Calculated properties

crystal; symmetry; case; method; mean atomic volume [Å³/atom]; measured
monoclinic Mg4 O8 Sn1 Zr1; P2/m, No. 10; +4.5% (001) biaxial strain; DFT (PBEsol); 12.0; -
gamma-molybdenum monocarbide; -; at a pressure of 10 GPa; PET-MAD-S 1.6 (machine-learned potential); 10.0; -
orthorhombic lead zirconate titanate 50/50; Amm2, No. 38; -; DFT (PBE); 14.5; -
TaNbC2; P4/mmm; -; DFT (PBEsol); 11.0; -
triclinic Ge1 Si6 Sn1; P1, No. 1; P1 chemical order, 56% hetero-pairs; PET-OMat-S (machine-learned potential); 22.5; -
cubic tetranickel nitride; -; -0.5% (110) biaxial strain; DFT (PBE); 10.4; -
Al7InN4P4; Cm; +3% biaxial strain in the (010) plane; PET-MAD-S 1.6 (machine-learned potential); 16.0; -
tetragonal As1 In2 Sb1; P-4m2, No. 115; at a pressure of 4 GPa; PBEsol+D3(BJ); 28.9; -
tetragonal Mg2 O6 Sn1 Zr1; P4/mmm, No. 123; -; MACE-MPA-0 (machine-learned potential); 13.5; -
trigonal Ag1 Au1 In2 Pd2; P3m1, No. 156; +1.6% (11-20) biaxial strain; PET-OMAD-S (machine-learned potential); 17.3; -
cubic perovskite lead titanium oxide; -; -; DFT-LDA; 11.7; PbTiO3 (P4mm): volume 12.66 Å³/atom (90 K, diffraction)
tetragonal Ba3 O9 Sn1 Ti2; P4/mmm, No. 123; -1% (100) biaxial strain; DFT (PBE); 13.3; -